Computed values

| Crystal | Space group | Case | experimental value | Method | Cell volume per atom [Å3/atom] |
|---|---|---|---|---|---|
| AuRuF7 | P21/c | - | - | r2SCAN+rVV10 | 14.3 |
| Mn2SeS | P-6m2 | - | - | r2SCAN | 18.4 |
| Sc-Al-Bi compound ScAl4Bi4 | P4/mmm, No. 123 | - | - | r2SCAN+rVV10 | 25.3 |
| Re2Si3 (rhenium silicide) | I4/mmm, No. 139 | - | - | r2SCAN | 12.9 |
| LiCa2RhH5 (lithium calcium rhodium hydride) | P4/mmm, No. 123 | - | - | r2SCAN | 10.7 |
| NbP2Se7 | R-3c, No. 167 | - | - | r2SCAN+rVV10 | 27.1 |
| YRu3P4 (yttrium ruthenium phosphide) | Pnnm, No. 58 | - | - | r2SCAN+rVV10 | 16.2 |
| Ag3RhHfO5 (silver rhodium hafnium oxide) | P31m, No. 157 | - | - | r2SCAN | 14.0 |
| Cu9Ta10F60 | P-1 | - | - | r2SCAN+U | 14.2 |
| Bi2CuO6 (bismuth copper oxide) | P21/c, No. 14 | - | - | r2SCAN | 12.7 |
| In7Si (indium silicide) | Im-3m, No. 229 | - | - | r2SCAN | 25.2 |
| LiLa2In3 | Fmmm | - | - | r2SCAN | 28.0 |
| NbFeB2 (niobium iron boride) | Pnma, No. 62 | - | - | r2SCAN | 10.1 |
| Cu2Ni3S4 (copper nickel sulfide) | P321, No. 150 | - | - | r2SCAN+rVV10 | 14.1 |
| Na4SiTe4 | P-43m, No. 215 | - | - | SCAN | 30.4 |
| FeBaCs2I5F | Cm, No. 8 | - | - | r2SCAN+U | 41.8 |
| Al2ZrS5 (aluminum zirconium sulfide) | P3m1, No. 156 | - | - | r2SCAN+rVV10 | 20.8 |
| lithium ozonide | Imm2, No. 44 | - | volume = 9.78 Å³/atom (diffraction) | r2SCAN | 9.8 |
| KSr3RuO6 (potassium strontium ruthenium oxide) | R-3c, No. 167 | - | - | r2SCAN | 14.8 |
| VMg3N2Se2 | P21/m, No. 11 | - | - | r2SCAN+rVV10 | 15.4 |
| TiTaN3 (titanium tantalum nitride) | C2/m, No. 12 | - | - | r2SCAN | 13.6 |
| Ga3P4 (gallium phosphide) | P3, No. 143 | - | - | r2SCAN+rVV10 | 19.8 |
| BaY2TiO6 | P42/n | - | - | r2SCAN | 13.6 |
| Ni2ZrO4 (nickel zirconium oxide) | P21/c, No. 14 | - | - | r2SCAN+U | 10.9 |
| LaMoN3 (lanthanum molybdenum nitride) | Cm, No. 8 | - | - | r2SCAN | 13.7 |
| NaNiO2 | P3121 | - | NaNiO2 (C2/m): volume = 9.98 Å³/atom (diffraction) | HSE06 | 12.8 |
| PdPt3Cu6 | P21/m | - | - | r2SCAN | 13.1 |
| ScCr2Co | Pmma | no spin | - | r2SCAN | 12.9 |
| FeRuO4 (iron ruthenium oxide) | P2/c, No. 13 | - | - | r2SCAN+U | 10.3 |
| Ag3RuS8 (silver ruthenium sulfide) | R-3, No. 148 | - | - | optB86b-vdW | 18.2 |
| CaMgC (calcium magnesium carbide) | Pnma, No. 62 | - | - | r2SCAN+rVV10 | 15.2 |
| FeBaSbSe4 | P21/c, No. 14 | - | - | r2SCAN | 29.0 |